First-principles data

Within RPBE, cubic LiCaSn$_2$ (F$\bar{4}$3m, no. 216) is found to have a volume of 28 Å³/atom.

CsO3Cl (R3m) (-0.75% biaxial strain in the (11-20) plane) was studied in PBE+D3(BJ), where its volume equals 20 Å³/atom. In the lab, unstrained CsO3Cl (R3m) shows a volume of 19.67 Å³/atom (298 K, diffraction).